Simulation summary

Crystal, Symmetry, System, Method, Remark, Result, lab value
OsBa2H6 (111) surface, "Fm-3m, No. 225", 13.8 Å thick film, r2SCAN, -, CBM depth below vacuum 0.6 eV, -
tetragonal ADA (H6AsNO4), -, "W_As, substituted fraction x = 1/4", TASK, "doubtful: a missing or small moment may come from starting with too little spin, or none", theoretical HOMO-LUMO gap 0.000 eV, -
Mo2WTa3 (110) surface, "P4/mmm, No. 123", 6.8 Å thick film, r2SCAN+rVV10, -, mean density of states in a window of roughly ±0.2 eV centred on E_F 0.986 states/eV per atom, -
Ca2RhGeSn, "C2/m, No. 12", "neutral V_Ca (6-fold site), 30-atom host supercell", HISS, -, mean density of states in a window of roughly ±0.4 eV centred on E_F 0.344 states/eV per atom, -
AlAu2Sc, "Fm-3m, No. 225", "neutral V_Al, 32-atom supercell, elemental reference states", r2SCAN, doubtful, E_form 1.7 eV, -
GaAlSeS, P3m1, -, LDA, -, electron effective mass m* 0.47 m_e, -
Mo2STe3, "Pmn2_1, No. 31", "two-dimensional crystal, 2-layer stack", HSE06, doubtful, CBM depth below vacuum 3.6 eV, -
ScY2Mg, "P4mm, No. 99", "neutral V_Y (next to 4 Sc and 8 Y), 32-atom host supercell", r2SCAN+SOC, -, mean density of states in a window of roughly ±0.4 eV centred on E_F 1.354 states/eV per atom, -
Al2SeSTe, "Cc, No. 9", -, MS0, doubtful, harmonic average of the effective mass of holes over crystal directions 1.795 m_e, -
PdK5O2I, "P4/mmm, No. 123", "neutral V_O, 36-atom supercell, elemental reference states", LDA, doubtful: it includes the strain energy of another functional's geometry, E_form 4.8 eV, -
NiAl7Cu4O16, "C222_1, No. 20", mid pair, r2SCAN, doubtful, mean density of states in a window of roughly ±0.4 eV centred on E_F 0.211 states/eV per atom; DOS spin polarization near E_F -95.99 %; total spin moment per cell 6 Bohr magnetons; highest spin moment of any atom 0.792 Bohr magnetons, -
ScYGe2 (010) surface, "Pmc2_1, No. 26", 5.6 Å thick film, PET-OMAD-S (machine-learned potential), -, surface energy σ 1.4 J/m², -
MnLa2MgO6, "R-3, No. 148", "Cu_Mg, substituted fraction x = 1/4", r2SCAN, -, theoretical largest spacing between adjacent energy levels near the Fermi level 0.833 eV; theoretical HOMO-LUMO gap 0.000 eV, -
FeNi2S4, I41/amd, "neutral Ni-on-S antisite, 28-atom cell", r2SCAN, doubtful, mean radial shift ⟨Δr⟩ of the defect's first neighbours (negative if inward) 0.066 Å; maximum atomic displacement in the host lattice 0.142 Å, -
In2BaTe4, "I422, No. 97", "neutral Te_In, 28-atom supercell, elemental reference states", HSE06, -, E_form 2.9 eV, -
HgCd2O3 (10-10) surface, "R-3m, No. 166", 3.9 Å thick film, r2SCAN, -, work function 5.0 eV, -
AuBa2O2I (11-20) surface, "R-3m, No. 166", 10.8 Å thick film, BEEF-vdW, -, E_vac − E_VBM 4.2 eV, -
AgMgCl3, "R-3, No. 148", "neutral V_Cl, 40-atom host supercell", HSE06, -, theoretical HOMO-LUMO gap 1.173 eV; total spin moment per cell 1 Bohr magnetons; highest spin moment of any atom 0.168 Bohr magnetons, -
WRh3, P63/mmc, -, vdW-DF-cx, -, mean density of states in a window of roughly ±0.4 eV centred on E_F 0.718 states/eV per atom, -
Zn2AuMg, "I-4m2, No. 119", -, rev-vdW-DF2, -, mean density of states in a window of roughly ±0.2 eV centred on E_F 0.249 states/eV per atom; mean carrier speed at the Fermi energy 10.91 10⁵ m/s, -
Ni2CaSr7S12, "R32, No. 155", -, HSE06, -, formation energy from the elements -1.6 eV atom⁻¹, -
Mo2Ta, "Fd-3m, No. 227", -, HSE06, doubtful: it includes the strain energy of another functional's geometry, formation energy from the elements 0.0 eV atom⁻¹, -
Mo5B2P, I4/mcm, -, PET-OMat-S (machine-learned potential), -, elastic constant C44 124.1 GPa; ν (Hill average) 0.317; longitudinal wave velocity of the polycrystalline aggregate 6.834 km/s; transverse elastic wave velocity in the polycrystal 3.540 km/s; Debye temperature from elastic constants 508.9 K, "Debye temperature = 501 K (tetragonal Cr5B3 type, ceramic, calorimetric, heat capacity)"
Al2CeGe2 (11-20) surface, "P-3m1, No. 164", 6.4 Å thick film, PET-OMat-S (machine-learned potential), -, surface energy σ 0.8 J/m², -
Na2H4NiSe2O10, P-1, "Te substituting for Se, 1 in 4", HSE06, -, theoretical largest spacing between adjacent energy levels near the Fermi level 4.673 eV; theoretical HOMO-LUMO gap 4.673 eV; total spin moment per cell 4 Bohr magnetons; highest spin moment of any atom 1.771 Bohr magnetons, -
V8Ga2C3N3, P-3m1, -, r2SCAN, -, cell parameter a 2.921 Å; length of lattice vector c 22.21 Å, -
GaAlBe2Si2N6, "P1, No. 1", -, PBEsol, -, B_0 215 GPa, -
Sc2S (10-10) surface, "P6_3/mmc, No. 194", 14.8 Å thick film, HSEsol, -, theoretical band gap E_g 0.0 eV, -
HgCa2I4, "R-3m, No. 166", "two-dimensional crystal, layer number N = 1", HSE06, -, theoretical lowest direct bandgap 4.088 eV; harmonic average of the effective mass of holes over crystal directions 2.511 m_e, -
Pt4La2GeSi3, "P-4m2, No. 115", -, r2SCAN, -, cell parameter a 4.335 Å; length of lattice vector c 9.879 Å, -
Mo3TiS6Se2, "Pmm2, No. 25", "neutral V_Mo (next to 6 S), 24-atom host supercell", rVV10, "doubtful: the cell, or its vacuum, may be too small for this result", mean density of states in a window of roughly ±0.4 eV centred on E_F 0.242 states/eV per atom, -
Sr3AuSn3, P-1, "neutral Sn vacancy (next to 1 Au and 1 Sn), 28-atom cell", PBEsol, -, mean density of states in a window of roughly ±0.4 eV centred on E_F 0.380 states/eV per atom, -